First-principles data

Task: estimate the r²SCAN result for Fe3Co2Pd intermetallic in P4/mmm.
Answer: ΔE_f -0.15 eV/atom

Task: estimate the GGA-PBEsol result for Ga_Au (next to 10 Au and 2 Sn) in Au5Sn intermetallic in R32 (20% Ga).
Answer: DOS within ~0.4 eV of E_F 0.303 states/eV per atom

Task: estimate the HISS result for a slab model of the (001) surface of barium magnesium sulfide (BaMgS2) (about 9 Å thick (on the ordered crystal's own axes), with Ca for the outermost Ba).
Answer: E_vac − E_VBM 5.95 eV

Task: estimate the r2SCAN+SOC result for terbium nickel silicide (TbNi2Si2) in I4/mmm.
Answer: net magnetization 1.24 μ_B/atom

Q: What does r²SCAN give for lanthanum ruthenium aluminum boride (LaRu2Al2B) in P4/mmm?
A: The volume is 16.8 Å³/atom.
As measured, LaRu2Al2B (P4/mmm) has a volume of 16.73 Å³/atom (295 K, diffraction).

Task: estimate the GGA-PBEsol result for neutral V_Cd (next to 4 S) in Cd6S4SeTe in R3 (24-atom cell).
Answer: computed largest energy gap near the Fermi level 0.969 eV and computed HOMO-LUMO gap 0.000 eV

Task: estimate the rev-vdW-DF2 result for Hf_Ti in TiIr2In intermetallic in I4/mmm (20% Hf).
Answer: DOS within ~0.4 eV of E_F 0.301 states/eV per atom

Task: estimate the OFR2 result for CuO in P42/mmc.
Answer: DOS within ~0.4 eV of E_F 0.564 states/eV per atom

Q: What does mTASK give for the (001) surface of ZnSi2O5 in Cmcm (4.9 Å film)?
A: The E_vac − E_VBM is 7.29 eV.

Task: estimate the r2SCAN+rVV10 result for a neutral C vacancy (site 2 of 2) in Zr5NbC6 in C2/m (36-atom cell, from the pure elements).
Answer: ΔE_f 1.32 eV

Q: What does r²SCAN give for neutral Y_Ag in Y5Pt2Ag intermetallic in I4/mcm (32-atom cell)?
A: The mean outward displacement of first-shell atoms from the defect site is 0.091 Å and the maximum host-atom displacement Δr_max is 0.209 Å.

Q: What does rMS-RPBEl give for the (10-11) face of iron rhodium silicide (FeRh4Si2) in R-3m (6.9 Å film)?
A: The DOS within ~0.2 eV of E_F is 0.496 states/eV per atom, the spin polarisation near the Fermi level is -6.27 % and the highest spin magnetic moment among all atomic sites is 3.177 μB.

Task: estimate the GGA-PBEsol result for Se_P (site 1 of 4) in As2GaIn3P2 in R3m (1 in 12) (remark: doubtful: it relaxed to a cell whose proportions differ from the given one's by over 8%).
Answer: ΔE_sub 0.02 eV

Q: What does GGA-PBEsol give for LaScCuNi3 intermetallic in P3m1?
A: The volume is 16.6 Å³/atom.

Task: estimate the r²SCAN result for Sb substituting for Se (site 1 of 3) in PdGeSe3 in C2/m (1 in 18).
Answer: total spin magnetic moment of the cell 1 μB and highest spin magnetic moment among all atomic sites 0.335 μB

Q: What does r²SCAN give for neutral V_Sr (site 1 of 3) in strontium titanium ruthenium oxide (Sr3TiRuO7) in I4mm (48-atom cell) (remark: doubtful)?
A: The DOS within ~0.4 eV of E_F is 0.135 states/eV per atom, the spin polarisation near the Fermi level is -86.45 % and the total spin magnetic moment of the cell is 10.1 μB.

Task: estimate the r²SCAN result for neutral Vac_O (site 1 of 4) in vanadium tantalum niobium oxide (V2TaNbO8) in Cmm2 (24-atom cell, from the pure elements).
Answer: ΔE_f 5.84 eV

Task: estimate the HSE06 result for Sb_Al in chalcopyrite AlCuS2 in I-42d (1 in 8) (remark: doubtful: it includes the strain energy of another functional's geometry).
Answer: ΔE_sub 4.07 eV

Task: estimate the r²SCAN result for CSi3Sn(11-20) in R3m (7.4 Å film).
Answer: work function 4.64 eV

Task: estimate the r2SCAN+D3(BJ) result for cesium potassium silver antimonide (CsKAgSb) in Ama2 (remark: doubtful).
Answer: harmonic average of the effective mass of holes over crystal directions 2.080 m_e

Task: estimate the LDA result for S2Se2V5(001) in C2/m (6.4 Å film).
Answer: DOS within ~0.2 eV of E_F 0.855 states/eV per atom, spin polarisation near the Fermi level 32.70 % and highest spin magnetic moment among all atomic sites 1.534 μB

Task: estimate the SCAN+rVV10 result for Sb_Ge in C5Ge2Si7 in Imm2 (1 in 4).
Answer: DOS within ~0.4 eV of E_F 0.097 states/eV per atom

Q: What does HSE06 give for neutral V_Mo in Ta2Mo intermetallic in P-3m1 (36-atom cell, Ta-rich) (remark: doubtful: it includes the strain energy of another functional's geometry)?
A: The ΔE_f is 3.68 eV.

Q: What does r2SCAN+rVV10 give for a neutral Ni vacancy (6-fold site) in W4Ni9 in R-3m (52-atom cell)?
A: The DOS within ~0.4 eV of E_F is 1.063 states/eV per atom.

Task: estimate the r2SCAN+D3(BJ) result for neutral V_In (next to 1 In and 3 Se) in indium gallium selenide (InGaSe2) in P-6m2 (48-atom cell) (remark: doubtful).
Answer: computed largest energy gap near the Fermi level 0.319 eV

Q: What does GGA-PBEsol give for Ag_Ti in orthorhombic LaO3Ti in Pnma (1 in 8)?
A: The DOS within ~0.4 eV of E_F is 0.406 states/eV per atom.

Q: What does HSE06 give for the (110) surface of Rb2MgCdF6 in Fm-3m (6.0 Å film)?
A: The E_vac − E_VBM is 8.24 eV.

Q: What does PET-OMat-S (machine-learned potential) give for yttrium gold silicide (YAuSi) in P-62m?
A: The ΔE_f is -0.79 eV/atom.

Q: What does r²SCAN give for Pd2Te in I4/mmm?
A: The computed band gap is 0.00 eV.

Task: estimate the HSE06@PBE result for neutral V_Te (site 2 of 2) in a sheet of Mo5Se8Te2 (30-atom cell) (remark: doubtful).
Answer: electron affinity (EA) 3.97 eV

Task: estimate the HSE06 result for the (11-20) surface of GaAlAs2 in P-3m1 (7.5 Å film) (remark: doubtful: it includes the strain energy of another functional's geometry).
Answer: surface energy per unit area 0.27 J m-2

Task: estimate the DD-RSH-CAM result for Cl_F in BaCuFSe in P4/nmm (1 in 8).
Answer: computed largest energy gap near the Fermi level 3.338 eV and computed HOMO-LUMO gap 3.338 eV
When undoped BaCuFSe (P4/nmm) is measured, the optical gap is 3.0 eV (at about 300 K).